Calculated properties

Calculations on CdI2-type germanium diiodide in P-3m1, No. 164 (+1.5% biaxial strain in the (0001) plane, other dimensions held) with r2SCAN+rVV10 yield a calculated lowest direct bandgap of 2.226 eV. When unstrained GeI2 (P-3m1) is measured, the band gap is 2.59 eV (optical measurement).
With BEEF-vdW, we obtain for SrAg2O2 in I4_1/amd, No. 141 a calculated lowest direct bandgap of 1.455 eV.
With HISS+SOC, we obtain for CuBOSe in Cc, No. 9 (at 3 GPa) a calculated lowest direct bandgap of 3.096 eV.
Calculations on ilmenite-type LiNbO3 in R-3 (+1.5% shear strain between [1-100] and [11-20]) with HISS yield a calculated lowest direct bandgap of 6.411 eV, an elastic strain energy of 0.478 meV/atom and a shear stress component of 0.923 GPa. In experiments on unstrained LiNbO3 (R3c), the smallest direct gap is 4.0 eV (single crystal, 298 K, direct transition).
Calculations on CsAcSeTe in R3m, No. 160 (-0.8% uniaxial strain along [0001]) with r2SCAN+D3(BJ)-ATM yield a calculated lowest direct bandgap of 2.611 eV.
Calculations on SnPt2S2Se4 in C2, No. 5 with B1WC yield a calculated lowest direct bandgap of 1.541 eV.
Calculations on K2Li4AsSb in Pmm2, No. 25 with GGA-PBEsol yield a calculated lowest direct bandgap of 0.713 eV.
Calculations on ScInN2 in P3m1, No. 156 (at 8 GPa) with LAK yield a calculated lowest direct bandgap of 2.193 eV.
With HSE06 hybrid DFT, we obtain for hafnium germanate (HfGeO4) in I-4m2, No. 119 a calculated lowest direct bandgap of 5.199 eV.
With HISS, we obtain for ZrZnCoAl in F-43m a calculated lowest direct bandgap of 1.316 eV and a directionally averaged hole effective mass (harmonic mean) of 0.693 m0.
With GW (G0W0 from HSE06), we obtain for cesium bromide (CsBr) in P6_3/mmc, No. 194 (started as P63/mmc) a calculated lowest direct bandgap of 6.726 eV. In the lab, CsBr (Pm-3m) shows a band gap of 7.3 eV.
With HSE06 hybrid DFT, we obtain for Cs3Ag2Cl in P4/mmm a calculated lowest direct bandgap of 1.204 eV.
Calculations on ScInS2 in R-3m, No. 166 (-0.5% biaxial strain in the (0001) plane) with HSE06 hybrid DFT yield a calculated lowest direct bandgap of 2.146 eV, an elastic strain energy of 0.484 meV/atom and a ⟨σ∥⟩ (tension positive) of -0.550 GPa.
With CAM-B3LYP, we obtain for boron monosulfide (BS) in P-3m1, No. 164 (on the lattice of BSe) a calculated lowest direct bandgap of 6.856 eV.
Calculations on Ba2LaTaO6 in R-3, No. 148 (+1.2% biaxial strain in the (10-10) plane) with HSE06 hybrid DFT yield a calculated lowest direct bandgap of 5.217 eV, an elastic strain energy of 1.386 meV/atom and a ⟨σ∥⟩ (tension positive) of 1.881 GPa.
With HSE06 hybrid DFT, we obtain for barium carbonate (BaCO3) in R3m, No. 160 (+1% biaxial strain in the (0001) plane) a calculated lowest direct bandgap of 6.521 eV, an elastic strain energy of 0.849 meV/atom and a ⟨σ∥⟩ (tension positive) of 1.014 GPa.
Calculations on Na3Cl2Br in P-3m1 with HSE06 hybrid DFT yield a calculated lowest direct bandgap of 5.496 eV.
Calculations on InGaY2N4 in R3m, No. 160 with HISS yield a calculated lowest direct bandgap of 2.293 eV.
With HSE06 hybrid DFT, we obtain for MgZnO2 in P6_3mc, No. 186 (at 6 GPa) a calculated lowest direct bandgap of 3.437 eV. In the lab, MgZnO2 (alloy, P63mc) shows a band gap of 4.5 eV (film).
With r2SCAN0, we obtain for α-zinc pyrovanadate in C2/c, No. 15 a calculated lowest direct bandgap of 5.392 eV.
With optB88-vdW, we obtain for Ag2TiSe3 in Imm2, No. 44 a calculated lowest direct bandgap of 1.088 eV.
Calculations on MgHg4Se4Te in I-4m2 (+3.6% biaxial strain in the (001) plane, other dimensions held) with HISS+SOC yield a calculated lowest direct bandgap of 0.278 eV, an elastic strain energy of 25.14 meV/atom and a ⟨σ∥⟩ (tension positive) of 3.554 GPa.
Calculations on Sr3Ga3Ge2SbO14 in P321, No. 150 (+3% biaxial strain in the (0001) plane, other dimensions held) with HSE06 hybrid DFT yield a calculated lowest direct bandgap of 4.812 eV.
With HSE06+D3(BJ), we obtain for HfZrS2Te2 in Cm, No. 8 (remark: doubtful: the gap is so narrow that the bands may be crossed or inverted) a calculated lowest direct bandgap of 0.551 eV.